r2SCAN predicts that cubic Be₄FePb (space group F4̄3m) has a DOS within ~0.2 eV of EF of 0.167 states/eV per atom.
r2SCAN gives hexagonal CuSn (space group P6/mmm) (remark: doubtful) a DOS within ~0.2 eV of EF of 0.387 states/eV per atom.
HSE03+SOC predicts that monoclinic Hf₃TaSiGe (space group C2) has a theoretical band-gap energy of 0.0 eV.
HSE06 predicts that rhombohedral Pb₂CaB₆O₁₂ (space group R3̄) (-1.5% (0001) biaxial strain) has a theoretical band-gap energy of 5.5 eV.
HSE06+D3(BJ) gives triclinic As₄SO₇ (space group P1̄) (pressurized to 1.5 GPa) a theoretical lowest direct band-gap energy E_dir of 4.069 eV.
In experiments on C6H12N2O4 (P-1) at ambient pressure, the volume is 8.17 Å³/atom (120 K, diffraction). MACE-MPA-0+D3(BJ) (machine-learned potential) gives triclinic C₆H₁₂N₂O₄ (space group P1̄) (pressurized to 4 GPa) a volume per atom of 7 Å3/atom.
mBEEF gives NaCl-type cadmium sulfide an energy per atom referenced to the P3m1 structure of 175.9 meV per atom.
HSE06 gives La2NiAlO6 (space group R-3) (spins alternating (10-11) planes) (remark: doubtful: it includes the strain energy of another functional's geometry) a total energy minus that of the run with ferromagnetic starting moments of -474.4 meV per Ni atom.